Simulation summary

At the HSE06+D3 level, Al$_2$AsSb (I$\bar{4}$2d, #122) shows a calculated band gap of 1.77 eV. At the r²SCAN, from the Fermi surface level, Ag2ZnAl (Pmm2) shows an average Drude plasma frequency of 7.72 eV. According to r2SCAN meta-GGA, a (1 1 1)-oriented AuMg$_2$Pd$_3$ surface (P4/mmm, #123) has a work function φ of 4.37 eV. At the r2SCAN meta-GGA level, Ba4OF6 (P42/nmc) shows a modulus of elasticity in shear of 21 GPa and a Young modulus of 55 GPa. At the r²SCAN+rVV10, for the best-conducting or the mean polarisation level, YSi3 (I4/mmm) shows an energy of the first plasmon for the polarisation of highest conductivity or averaged over polarisations of 16.68 eV. According to DD-r²SCANH with spin-orbit coupling, CuGaTe$_4$Zn$_2$ (I$\bar{4}$2m, #121) has an offset of the lowest direct gap above the band gap computed with DD-r²SCANH of 0.03 eV. Experiment gives CdGa2Te4 (I-4) a refractive index of 3 (spectroscopic ellipsometry). At the r²SCANh, of the electrons alone, at long wavelengths level, defect chalcopyrite CdGa$_2$Te$_4$ shows an optical anisotropy Δn of 0.027 and a real part of the refractive index of 2.824. According to first-order quasi-harmonic phonons in HSE06 (with r²SCAN's k-mesh correction), AsIn$_2$P (P$\bar{4}$m2, #115) has a fraction of the positive contribution to thermal expansion canceled by modes with negative Grüneisen parameters at 300 K (HSE06) of 20 %. In the lab, O2Ti (anatase, I41/amd) shows a mean surface energy of 0.7 J/m². According to r2SCAN meta-GGA, a (2 1 3)-oriented anatase O$_2$Ti surface (I4$_1$/amd, #141) has a surface energy per unit area of 0.89 J/m2. According to r2SCAN meta-GGA, CoGe$_3$Sr (I4mm, #107) has a cell volume per atom of 18.8 A^3/atom. Experiment gives Cu2GeS3 (Cc) a band gap of 1.65 eV (powder, 295 K, quantum-efficiency edge). According to GW (G0W0 from HSE06), Cu$_2$GeS$_3$ (Cmc2$_1$, #36) (start: HSE06) has a calculated band gap of 1.46 eV. According to r2SCAN meta-GGA, TaV2C2 (R-3m) has a D$_{calc}$ of 9.21 g cm⁻³, an E$_{compound}$ − E$_{competing}$ phases of 65 meV per atom, a cohesive energy of 7.08 eV atom⁻¹ and a DOS at the Fermi level of 0.49 per eV per atom. When AlNi (Pm-3m) is measured, the linear thermal expansion coefficient is 15.3 10⁻⁶/K (mean up to 1000 C). According to r²SCAN, quasi-harmonic to first order, β-AlNi has a direction-averaged linear expansion coefficient α$_L$(300 K) computed with the r2SCAN functional of 11.4 ppm/K, a linear thermal expansivity α averaged from 300 K to 1000 K using the r2SCAN meta-GGA of 12.4 ppm/K, a Grüneisen γ (300 K, r²SCAN) of 1.86 and a thermal pressure coefficient αK_T at 300 K calculated with r²SCAN of 5.87 MPa/K. At the r²SCAN+rVV10 level, La3NiAu3 (R-3) shows an E$_{form}$ of -0.71 eV atom⁻¹. In the lab, AlTa (phase not stated) shows a formation enthalpy of -19.2 kcal/mol (298 K). At the r2SCAN meta-GGA level, AlTa (P4/mmm, #123) shows an E$_{form}$ of -0.28 eV atom⁻¹. According to r2SCAN meta-GGA, a (2 1 0)-oriented alpha-KNO$_3$ surface has a surface energy per unit area of 0.17 J/m2.